At the HSE06 level, a neutral Al vacancy in Ag6Al [R-3] (28-atom cell) shows an average DOS within approximately ±0.4 eV of the Fermi level of 0.250 states/eV per atom.
At the HSE06 level, Sn substituting for C in Si2CN4 [Aea2] (1 in 4) shows a substitution energy of 4.31 eV.
At the HSE03 level, cubic Cr3Ge [#223] shows an average DOS within approximately ±0.4 eV of the Fermi level of 0.572 states/eV per atom.
At the HSE06 level, tetragonal Cs3H2F (110) [#139] (9.2 Å film) shows an IP of 3.66 eV.
At the r2SCAN level, a neutral tin-on-palladium antisite defect (site 1 of 3) in orthorhombic Pd4NiCuSn2 [#47] (32-atom cell) shows an average DOS within approximately ±0.4 eV of the Fermi level of 0.468 states/eV per atom.
According to PET-OMat-S (machine-learned potential), Hf substituting for Mo (site 3 of 3) in Ta6WMo5 [C2/m] (1 in 10) has a substitution energy of 0.91 eV.
At the PBEsol level, tetragonal Hf2Co2In [#127] shows a bulk elastic modulus of 156 GPa.
According to LDA, the (0001) surface of Ti2Pt3Zn2 [R-3m] (6.6 Å film) has an average DOS within approximately ±0.2 eV of the Fermi level of 0.633 states/eV per atom.
According to r2SCAN, Sb substituting for Cd (next to 1 Se and 3 Te) in Cd3ZnSeTe3 [Pmm2] (1 in 12) has a substitution energy of 2.63 eV.
At the MS-PBEl level, orthorhombic Ba4Pd8As4BiSb3 [#38] (remark: doubtful: it includes the strain energy of another functional's geometry) shows a ΔE_mix vs. I4/mmm BaPd2AsSb and I4/mmm BaPd2AsBi of 0.318 meV per atom.
At the r2SCAN+rVV10 level, the (001) surface of ZrNi4P2 [P42/mnm] (8.9 Å film) (remark: doubtful: it includes the strain energy of another functional's geometry) shows a specific surface energy of 2.43 J/m^2.
According to optB88-vdW, the (001) surface of MnFe3Ni2 [C2/m] (5.2 Å film) has a total magnetic moment per atom of 2.18 μB per atom.
At the mBEEF level, a cadmium substitutional on aluminum in monoclinic Nb5Al [#12] (1 in 4) (remark: doubtful: it includes the strain energy of another functional's geometry) shows a substitution energy of 1.24 eV.
At the r2SCAN+rVV10 level, monoclinic InSbS4 [#10] shows a conduction-band effective mass of 0.53 m0.
According to PBEsol, a palladium substitutional on platinum (next to 10 Pt and 2 W) in tetragonal WPt8 [#139] (1 in 24) has an average DOS within approximately ±0.4 eV of the Fermi level of 0.816 states/eV per atom.
At the mBEEF level, orthorhombic Sc6Ir5Pt (010) [#65] (13.3 Å film) shows a theoretical band-gap energy of 0.00 eV.
At the HSE06 level, rhombohedral ordered Rb0.5Na0.5HgBr3 [#148] shows a conduction-band effective mass of 0.49 m0.
At the r2SCAN level, monoclinic Na3FeSiCO7 [#11] (remark: not the ground state) shows a total magnetic moment per atom of 0.38 μB per atom.
According to GLLB-SC, monoclinic Ga2SeTe2 (010) [#9] (7.0 Å film) has a theoretical lowest direct band-gap energy E_dir of 1.754 eV. Measurements on bulk Ga2SeTe2 (defect zincblende with ordered vacancy planes, F-43m) find a band gap of 1.22 eV (optical transmission and reflectance).
According to r2SCAN+SOC, the (001) surface of ScPtAg [P4/nmm] (8.7 Å film) (remark: doubtful: it includes the strain energy of another functional's geometry) has a specific surface energy of 1.53 J/m^2.
According to PBEsol, rhombohedral BaAuZnIn (11-20) [#160] (4.5 Å film) has an average DOS within approximately ±0.2 eV of the Fermi level of 0.586 states/eV per atom.
At the HISS level, hexagonal Zr4InSiC2 [#187] shows an average DOS within approximately ±0.4 eV of the Fermi level of 0.284 states/eV per atom.
According to PBEsol, Y2Pt3NiGe4 [C222] (remark: doubtful: the k-mesh, or the interpolation on it, may be too coarse) has a unit-cell parameter a of 5.716 angstrom, a lattice parameter b of 5.745 angstrom and a lattice constant c of 10.68 angstrom.
At the r2SCAN+rVV10 level, a neutral scandium interstitial in hexagonal Sc7P3 [#186] (40-atom cell) shows an average DOS within approximately ±0.4 eV of the Fermi level of 0.849 states/eV per atom.
According to N12, monoclinic ScPdGa4 [#11] has an average DOS within approximately ±0.4 eV of the Fermi level of 0.314 states/eV per atom.
According to HSE06, a 2D form of trigonal MnS2 [#164] (2 layers) has an IP of 6.02 eV.
According to MS-PBEl, orthorhombic BaPd2Al (100) [#59] (4.3 Å film) has an average DOS within approximately ±0.2 eV of the Fermi level of 0.250 states/eV per atom.
At the WC level, the (110) surface of FeBi2F8 [C2/m] (11.5 Å film) (remark: doubtful: it includes the strain energy of another functional's geometry) shows a specific surface energy of 0.76 J/m^2.
According to LDA, a palladium substitutional on indium in hexagonal InGaO3 [#194] (1 in 8) has a theoretical largest eigenvalue gap in the neighborhood of the Fermi level of 1.073 eV and a theoretical energy gap between occupied and unoccupied states of 0.000 eV. In the lab, undoped InGaO3 (β-Ga2O3 type, C2/m) shows a band gap of 3.3 eV (approximate).
At the TPSS level, a neutral nickel vacancy in perovskite KNiF3 (40-atom cell) shows a total magnetization of the cell of 0.001 Bohr magnetons and a largest local magnetic moment (spin contribution) of 1.616 Bohr magnetons.
According to LDA, a tin substitutional on arsenic (site 3 of 6) in monoclinic In2GaAs3 [#6] (1 in 12) (remark: doubtful: it includes the strain energy of another functional's geometry) has a substitution energy of 1.29 eV.
At the MACE-MPA-0 (machine-learned potential) level, a neutral Sn vacancy (site 1 of 3) in In2Sn3S7 [P21/m] (48-atom cell, from the pure elements) shows an E_form of 1.15 eV.